Simulation summary

| Crystal | Space group | Case | Functional | Result | experiment |
|---|---|---|---|---|---|
| B2 CuSc | Pm-3m | - | GGA-PBE | mean atomic volume 17 Å³/atom | volume 17.26 Å³/atom (diffraction) |
| trigonal ordered Cd$_{0.5}$Zn$_{0.5}$S$_{0.75}$Se$_{0.25}$ | P3m1 | +3% biaxial strain in (0001), no Poisson relaxation | PET-OMAD-S (machine-learned potential) | strain-induced change in total energy 17.02 meV/atom; average in-plane normal stress (+ tensile, − compressive) 3.760 GPa | - |